Within DFT-PBE, a (100) slab of Cu₂LaGe₂ (space group #139) (thickness t = 8.5 Å) is found to have a density of states within about 0.2 eV of the Fermi energy of 0.526 states/eV per atom.
Within DFT-PBEsol, a (110) slab of NaC (space group #142) (thickness t = 7.1 Å) is found to have an ionisation energy of 4.93 eV.
A (110)-oriented film of Sn (~12 Å thick) was studied in DFT (LDA), where its density of states within about 0.2 eV of the Fermi energy equals 0.575 states/eV per atom.
Within DFT-r2SCAN, a (001) slab of SiGe (space group #12) (H-terminated 6.7 Å slab) is found to have an E_vac − E_CBM of 3.46 eV.
Within PET-MAD-S 1.6 (machine-learned potential), a (110) slab of fcc Cu (thickness t = 7.6 Å) is found to have a γ_surf of 1.86 J m-2. In experiments on Cu (Fm-3m), the mean surface energy is 1.725 J/m² (crystal-vapor).
A neutral tellurium vacancy defect (site 2 of 4) in Mo₃WTe₈ (space group #25) (pure-element reservoirs, 24-atom supercell) was studied in rev-vdW-DF2, where its formation enthalpy equals 2.89 eV.
Within PET-MAD-S 1.6 (machine-learned potential), In₆Au₆Zr₃Hf (space group #121) is found to have a G_H of 30.76 GPa, an isotropic Young's modulus in the Voigt–Reuss–Hill (VRH) scheme of 83.69 GPa, a maximum zone-centre phonon frequency ω_max of the modelled cell of 202.2 cm-1 and a ΔH_mix relative to Zr₂Au₃In₃ (P4̄m2) and Hf₂Au₃In₃ (P4̄m2) of 3.899 meV atom⁻¹.
Within DFT-PBEsol, a (112̄0) slab of CuAg (space group #156) (thickness t = 8.2 Å) is found to have an electron work function of 4.34 eV.
A (010) slab of ScCu (space group #63) (thickness t = 4.9 Å) was studied in DFT-PBE (remark: doubtful: it includes the strain energy of another functional's geometry), where its γ_surf equals 1.18 J m-2.
The (100) surface of LaRu2Si2 (space group I4/mmm) (8.4 Å film) was studied in DFT-r2SCAN (remark: doubtful: it includes the strain energy of another functional's geometry), where its γ_surf equals 2.12 J m-2.
Within DFT-PBEsol, a phosphorus-for-oxygen substitution (next to 4 Zn) in ZnCdO₂ (space group #156) (substituted fraction x = 1/16) is found to have a substitution energy of 4.13 eV.
VTaP₂ (space group #44) was studied in DFT-PBE (remark: doubtful), where its density of states within about 0.2 eV of the Fermi energy equals 0.228 states/eV per atom.
Within PBEsol+D3, a (110) slab of zinc-blende AlAs (space group #216) (thickness t = 10.1 Å) is found to have a γ_surf of 1.01 J m-2.
Zn₅CdS₆ (space group #156) was studied in DFT (LDA), where its average volume per atom equals 19.4 Å³/atom.
Within DFT-r2SCAN, LuKS₂ (space group #12) (-1.5% biaxial strain in the (101̄0) plane) is found to have a calculated largest energy gap near the Fermi level of 2.512 eV and a calculated energy of the lowest unoccupied state relative to the highest occupied state of 2.512 eV. As measured, LuKS2 (R-3m) has an optical gap of 4.03 eV (at room temperature, by photoluminescence excitation, on Eu-doped single-crystalline platelets).
Within revPBE, La substituting for Sr in Sr (space group Fm-3m) (12.5% La) is found to have a largest on-site spin moment of 0.508 μ_B.
Sn₂Zn₄SiGeO₁₂ (space group #146) was studied in DFT-r2SCAN (remark: doubtful: it includes the strain energy of another functional's geometry), where its ΔH_mix relative to Zn₂SnGeO₆ (R3) and Zn₂SnSiO₆ (R3) equals 2.909 meV atom⁻¹.
MgSn2GeO4 (space group Pm) was studied in rVV10, where its average volume per atom equals 17.5 Å³/atom.
Ga₂Au (space group #140) was studied in DFT-PBE, where its calculated density equals 9.959 g/cm³, its mean nearest-neighbour distance equals 2.658 Å, its lattice parameter a equals 6.333 Å, its lattice parameter c equals 5.595 Å and its average distance between Ga and its 15 nearest neighbours equals 3.178 Å.
Within DFT-PBEsol, an antimony-for-germanium substitution (site 1 of 2) in SnGeC₂ (space group #156) (25% Sb substitution) (remark: doubtful) is found to have a net spin magnetization integrated over the cell of 0.000 μ_B and a largest on-site spin moment of 0.000 μ_B.
A sheet of HfTiS2Se2 (under -1.6% of biaxial strain in its plane) was studied in DFT-PBEsol, where its lattice parameter a equals 3.475 Å, its b-axis length equals 6.038 Å and its geometric thickness (center to center of the outermost atoms) equals 3.210 Å.
t-ZrO₂ was studied in HSE03, where its calculated energy gap equals 5.44 eV. Experimentally, it has a band gap of 5.8 eV (tetragonal).
AuLiPt₂Ba₄As₄ (space group #44) was studied in DFT-PBEsol, where its average distance between Li and its 3 nearest neighbours equals 2.494 Å.
Within PET-OMat-S (machine-learned potential), a (101̄0) slab of Ti₂Zr (space group #191) (thickness t = 16.1 Å) is found to have a γ_surf of 1.96 J m-2.
Within DFT-PBEsol, Sn₂In₂Au (space group #42) is found to have a density of states within about 0.2 eV of the Fermi energy of 0.449 states/eV per atom.
Within DFT-PBE, WPtNi (space group Imm2) is found to have an average volume per atom of 14.0 Å³/atom.
A (110) slab of Ti₂HfN₂O (space group #107) (thickness t = 8.6 Å) was studied in revPBE, where its calculated energy gap equals 0.00 eV.
A neutral Hf vacancy (site 1 of 2) in Hf3ZrO8 (space group P-42m) (24-atom cell) was studied in DFT-PBE, where its net spin magnetization integrated over the cell equals 4 μ_B and its largest on-site spin moment equals 0.804 μ_B.
The (11-20) surface of W2GeSi (space group P-6m2) (6.3 Å film) was studied in DFT-PBEsol, where its electron work function equals 4.46 eV.
A nanosheet of 3R-WS₂ (2 layers thick) was studied in PBE+D3(BJ), where its effective mass of electrons equals 0.68 m_0.
Within DFT-r2SCAN, an antimony-for-selenium substitution in a sheet of In₂SeS (substituted fraction x = 1/8) is found to have a net spin magnetization integrated over the cell of 1 μ_B and a largest on-site spin moment of 0.201 μ_B.
Si3C (space group P3m1) was studied in DFT-PBE, where its density of states within about 0.4 eV of the Fermi energy equals 0.197 states/eV per atom.